Calculated properties

Within PBE+D3(BJ), LaAgZnAs$_2$ [P3m1] (remark: doubtful: it includes the strain energy of another functional's geometry) is found to have a formation energy of -0.66 eV/atom. Within PBEsol, marcasite-type RuTe2 [Pnnm] (remark: doubtful: it includes the strain energy of another functional's geometry) is found to have a formation energy of -0.34 eV/atom. Experimentally, RuTe2 (Pa-3) has a formation enthalpy of -121.1 kJ/mol, or -0.4184 eV/atom (powder, 298.15 K, Knudsen effusion mass spectrometry at 860-1030 K). An ultrathin sheet of Zn$_2$PI [R3m] (number of layers: 1) was studied in PBE+D3(BJ), where its formation energy equals -0.28 eV/atom. Within MACE-MPA-0 (machine-learned potential), WGeSi [Cm] is found to have a formation energy of -0.13 eV/atom. ordered Ta$_{0.75}$Nb$_{0.25}$N [C2] was studied in PBE, where its formation energy equals -1.10 eV/atom. monoclinic indium digermanate was studied in LDA (remark: doubtful: it includes the strain energy of another functional's geometry), where its formation energy equals -1.89 eV/atom. Within r2SCAN, sodium aluminum tetrafluoride [Cmcm] is found to have a formation energy of -3.64 eV/atom. Within r2SCAN, TaNbAs$_2$O$_{10}$ [Pmc2$_1$] (remark: doubtful: it includes the strain energy of another functional's geometry) is found to have a formation energy of -2.18 eV/atom. Within PBEsol, AlBNAs [Cm] is found to have a formation energy of -0.36 eV/atom. ordered Ta$_{0.5}$Nb$_{0.5}$Se$_4$ [P422] was studied in PBE (remark: doubtful: it includes the strain energy of another functional's geometry), where its formation energy equals -0.50 eV/atom. TiNbGe$_2$ [Cmmm] was studied in PBEsol, where its formation energy equals -0.42 eV/atom. Ti2CuAl3 [Cm] was studied in SevenNet-0 (machine-learned potential), where its formation energy equals -0.39 eV/atom. Within r2SCAN, MnVAlB$_2$ [C2/m] is found to have a formation energy of -0.50 eV/atom. Within r2SCAN, ThAl$_2$Pt [Cmcm] is found to have a formation energy of -0.89 eV/atom. Within PET-OMAD-S (machine-learned potential), ordered Sn$_{0.5}$Si$_{2.5}$C [Cm] is found to have a formation energy of 0.28 eV/atom. Cu$_2$ZnSnSe$_3$S [P1] was studied in rev-vdW-DF2, where its formation energy equals -0.39 eV/atom.